Computed values

## face-centered cubic Ag
PBE results
average volume per atom: 18 Å3/atom
experiment: volume 16.87 Å³/atom (diffraction)

## Zr2SnPtS8 (C2/m)
r²SCAN+D3(BJ) results
E_f: -1.1 eV atom⁻¹

## AgCuNiSn (F-43m)
PET-OMat-S (machine-learned potential) results
VRH shear modulus G: 29.58 GPa
VRH-averaged elastic modulus E: 81.65 GPa
elastic constant C11: 126.8 GPa
elastic constant C12: 107.0 GPa
elastic constant C44: 59.07 GPa

## CuMnO2 (C2/m), Cd substituting for Mn, 1 in 9
PBEsol results
remark: not the ground state
density of electronic states g(E) within roughly 0.4 eV on either side of the Fermi level: 0.290 states/eV per atom
degree of spin polarisation around E_F: 58.71 %
M_tot per cell: 31 μB
maximum site-projected spin moment: 3.232 μB

## ScFeGe (P31m), Ru incorporated on the Fe sublattice (Ru(Fe)), site fraction 1/9
PBE results
substitution energy: -0.6 eV

## LiAgCl2 (P4/mmm), (110) surface, 13.3 Å film
MS2 results
E_vac − E_VBM: 4.9 eV

## HfTiVN3 (P-3m1)
r2SCAN results
density of electronic states g(E) within roughly 0.4 eV on either side of the Fermi level: 0.521 states/eV per atom

## FeNiB2 (Amm2), neutral B vacancy defect (Vac(B)) (site 2 of 2), 24-atom supercell, elemental reference states
r2SCAN results
remark: doubtful: it includes the strain energy of another functional's geometry
defect formation enthalpy ΔH_f: 0.9 eV